[DFT-PBE] SrGaAl2Si [P-3m1, #164]: stiffness matrix element C33 = 86.08 GPa, stiffness matrix element C44 = 32.27 GPa, VRH Poisson's ratio = 0.286, longitudinal sound speed in the polycrystalline material = 5.031 km s⁻¹, vt (polycrystal) = 2.755 km s⁻¹, Debye temperature from elastic constants = 319.1 K
[DFT-PBEsol] molybdenum mononitride [P63mc, #186]: stiffness matrix element C33 = 629.4 GPa, stiffness matrix element C44 = 37.95 GPa, VRH Poisson's ratio = 0.403, longitudinal sound speed in the polycrystalline material = 6.727 km s⁻¹, vt (polycrystal) = 2.717 km s⁻¹, Debye temperature from elastic constants = 405.2 K
[DFT-PBEsol] yttrium oxide [P-4m2, #115]: stiffness matrix element C33 = 213.9 GPa, stiffness matrix element C44 = 27.37 GPa, VRH Poisson's ratio = 0.321, longitudinal sound speed in the polycrystalline material = 6.076 km s⁻¹, vt (polycrystal) = 3.118 km s⁻¹, Debye temperature from elastic constants = 418.6 K [experiment: Y2O3 (Ia-3): Poisson's ratio 0.299 (polycrystal, 293 K), longitudinal speed of sound 6.876 km/s (polycrystal, 99.99% dense, ultrasonic pulse-echo), transverse speed of sound 3.67 km/s (polycrystal, 99.99% dense, ultrasonic pulse-echo); Y2O3 (cubic, Ia-3): Debye temperature 487.1 K (polycrystal, 298 K, from elastic constants, resonance)]
[DFT-PBE] InAlSb2 [R3m, #160]: stiffness matrix element C33 = 82.32 GPa, stiffness matrix element C44 = 20.93 GPa, VRH Poisson's ratio = 0.264, hardness (Vickers, empirical estimate) = 3.547 GPa, longitudinal sound speed in the polycrystalline material = 3.903 km s⁻¹, vt (polycrystal) = 2.208 km s⁻¹
[DFT (LDA)] PbSc2Te4 [R-3m]: stiffness matrix element C33 = 53.50 GPa, stiffness matrix element C44 = 15.83 GPa, VRH Poisson's ratio = 0.267
[r²SCAN+D3(BJ)] wurtzite CdTe [P63mc]: stiffness matrix element C33 = 72.01 GPa, stiffness matrix element C44 = 11.22 GPa, VRH Poisson's ratio = 0.356, longitudinal sound speed in the polycrystalline material = 3.231 km s⁻¹, vt (polycrystal) = 1.526 km s⁻¹, Debye temperature from elastic constants = 156.8 K [experiment: CdTe (F-43m): Poisson's ratio 0.4; CdTe (sphalerite, F-43m): Debye temperature 163 K (0 K); CdTe (zincblende, F-43m): longitudinal speed of sound 3.4 km/s (300 K), transverse speed of sound 1.7 km/s (300 K)]
[DFT-PBE] ilmenite-type MgGeO3 [R-3]: stiffness matrix element C33 = 275.7 GPa, stiffness matrix element C44 = 76.01 GPa, VRH Poisson's ratio = 0.263, longitudinal sound speed in the polycrystalline material = 7.753 km s⁻¹, vt (polycrystal) = 4.397 km s⁻¹, Debye temperature from elastic constants = 673.5 K [experiment: longitudinal speed of sound 7.97 km/s (ilmenite structure, polycrystal), transverse speed of sound 4.21 km/s (ilmenite structure, polycrystal)]
[DFT-PBE] HfTi4N5 [R-3m, #166]: stiffness matrix element C33 = 473.9 GPa, stiffness matrix element C44 = 197.0 GPa, VRH Poisson's ratio = 0.228, longitudinal sound speed in the polycrystalline material = 8.323 km s⁻¹, vt (polycrystal) = 4.941 km s⁻¹, Debye temperature from elastic constants = 755.1 K
[DFT-PBE] SnSrHf2O6 [P4/mmm, #123], external pressure of 3 GPa: stiffness matrix element C33 = 358.6 GPa, stiffness matrix element C44 = 71.83 GPa
[DFT-PBEsol] t-zirconia: stiffness matrix element C33 = 311.5 GPa, stiffness matrix element C44 = 34.14 GPa, VRH Poisson's ratio = 0.322, longitudinal sound speed in the polycrystalline material = 6.904 km s⁻¹, vt (polycrystal) = 3.535 km s⁻¹, Debye temperature from elastic constants = 528.6 K [experiment: Poisson's ratio 0.31 (298 K, partially stabilised with 3 mol% Y2O3); ZrO2 (phase not stated): longitudinal speed of sound 7020 m/s (ceramic, sample density 5.70 g/cm3), transverse speed of sound 3660 m/s, or 3.66 km/s (ceramic, sample density 5.70 g/cm3)]
[DFT-PBE] GeSi3 [P-4m2, #115]: stiffness matrix element C33 = 136.3 GPa, stiffness matrix element C44 = 69.04 GPa, VRH Poisson's ratio = 0.206, hardness (Vickers, empirical estimate) = 8.691 GPa, longitudinal sound speed in the polycrystalline material = 7.177 km s⁻¹, vt (polycrystal) = 4.367 km s⁻¹
[DFT-PBE] Cd2BiTaO6 [R-3, #148]: stiffness matrix element C33 = 181.7 GPa, stiffness matrix element C44 = 60.50 GPa
[r²SCAN+rVV10] alpha-germanium telluride: stiffness matrix element C33 = 40.73 GPa, stiffness matrix element C44 = 34.34 GPa, VRH Poisson's ratio = 0.193, longitudinal sound speed in the polycrystalline material = 3.503 km s⁻¹, vt (polycrystal) = 2.161 km s⁻¹, Debye temperature from elastic constants = 236.2 K [experiment: Poisson's ratio 0.25 (rhombohedral, ceramic, 300 K, derived from ultrasonic sound velocities), longitudinal speed of sound 2.98 km/s (polycrystal, 300 K, resonant ultrasound), transverse speed of sound 1.8 km/s (polycrystal, resonant ultrasound spectroscopy), Debye temperature 166 K (calorimetric, low-temperature limit)]
[DFT-PBEsol] wurtzite indium phosphide [P63mc, #186]: stiffness matrix element C33 = 130.7 GPa, stiffness matrix element C44 = 26.44 GPa, VRH Poisson's ratio = 0.293, hardness (Vickers, empirical estimate) = 4.822 GPa, longitudinal sound speed in the polycrystalline material = 4.785 km s⁻¹, vt (polycrystal) = 2.588 km s⁻¹ [experiment: InP (zinc blende, F-43m): microindentation hardness 430 kgf/mm² (20 g load, PMT-3 microhardness tester); InP (zincblende, F-43m): Poisson's ratio 0.369 (300 K, stress and strain within {111} plane; derived from measured elastic constants, ultrasonic wave velocity), longitudinal speed of sound 5.13 km/s (300 K), transverse speed of sound 3.1 km/s (300 K)]
[DFT-PBE] Sc2AlN3 [P-3m1, #164], constrained to the Sc2GaN3 lattice: stiffness matrix element C33 = 415.3 GPa, stiffness matrix element C44 = 115.4 GPa, VRH Poisson's ratio = 0.223, longitudinal sound speed in the polycrystalline material = 9.195 km s⁻¹, vt (polycrystal) = 5.490 km s⁻¹, Debye temperature from elastic constants = 814.9 K
[DFT-PBEsol] Cu3In2ScO6 [P-3m1]: stiffness matrix element C33 = 358.0 GPa, stiffness matrix element C44 = 18.06 GPa, VRH Poisson's ratio = 0.369, longitudinal sound speed in the polycrystalline material = 5.736 km s⁻¹, vt (polycrystal) = 2.613 km s⁻¹, Debye temperature from elastic constants = 369.9 K